Calculations on the neutral point defect Ge(W) in WTiSiGe [Pmm2] (supercell size: 32 atoms) with r2SCAN meta-GGA yield a density of electronic states g(E) within roughly 0.4 eV on either side of the Fermi level of 0.431 states/eV per atom.
Calculations on Ga3AlO6 [Cm] with DFT (PBEsol) yield a theoretical largest energy gap near the Fermi level of 2.637 eV and a theoretical E_LUMO − E_HOMO of 2.637 eV. Measurements on Al0.5Ga1.5O3 (alloy, monoclinic beta, C2/m) find a band gap of 5.15 eV (film, XPS energy loss onset).
Calculations on Mg substituting for Cu (12-fold site) in Cu2Sb [P4/nmm] (1 in 16) with DFT-LDA (remark: doubtful: it includes the strain energy of another functional's geometry) yield an energy of substitution of 0.24 eV.
With DFT (PBE), we obtain for InGaAl6B4As12 [P1] an average volume per atom of 20.6 Å3/atom.